Simulation summary

ZnSr₂O₂Br₂ (I4/mmm, tetragonal) by HSEsol → total magnetic moment per atom 0.00 Bohr magnetons per atom
ZnCr2Se4 (Fd-3m) by PBE → total magnetic moment per atom 0.86 Bohr magnetons per atom; vs lab value: saturation moment per atom 0.8571 μB (spinel, 2 K, magnetisation)
Cr₅F₁₂ (C2/m, monoclinic) by r2SCAN+U → total magnetic moment per atom 0.59 Bohr magnetons per atom
CoLiGe (P3̄m1, trigonal) by r2SCAN → total magnetic moment per atom 0.00 Bohr magnetons per atom
CdCsF₃ (Pm3̄m, cubic) by HSEsol → total magnetic moment per atom 0.00 Bohr magnetons per atom
KLaPtO3 (Pmmn) by r2SCAN → total magnetic moment per atom 0.00 Bohr magnetons per atom
double perovskite MgPb₂TeO₆ (R3̄, rhombohedral) by r2SCAN → total magnetic moment per atom 0.00 Bohr magnetons per atom
YF₃ (Pnma, orthorhombic) by PBE → total magnetic moment per atom 0.00 Bohr magnetons per atom